VSnS2Se2 [P3m1], +0.8% biaxial strain in the (0001) plane / PBE+D3(BJ) / net magnetic moment μ: 0.17 μB/atom
Sb$_{2}$Te$_{3}$, nanosheet, biaxial strain ε$_{∥}$ = -3% / HSEsol / calculated band gap: 1.08 eV
Si3Ge5 [P-43m] / PET-OMAD-S (machine-learned potential) / volume per atom: 21.6 Å^3/atom
Sn2BiNbO6 [P4/mmm] / DFT-PBEsol / average DOS within approximately ±0.2 eV of the Fermi level: 0.230 states/eV per atom
tetragonal iron cobalt cadmium carbide Fe$_{3}$Co$_{3}$Cd$_{2}$C$_{2}$ [P4mm, #99] / PET-OMat-S (machine-learned potential) / volume per atom: 11.4 Å^3/atom
rhombohedral intermetallic Y$_{4}$AgHg$_{2}$In [R-3m, #166] / DFT-PBEsol / enthalpy of formation: -0.53 eV atom⁻¹
hexagonal intermetallic Ti$_{2}$Sn [P6$_{3}$/mmc, #194], under 2.5 GPa / DFT-PBEsol / volume per atom: 17.3 Å^3/atom [expt.: Ti2Sn (P63/mmc) at ambient pressure: volume 17.81 Å³/atom (diffraction)]
tetragonal AgLi$_{5}$O$_{2}$S [P4/mmm, #123] / PW91 / calculated min. direct gap: 2.655 eV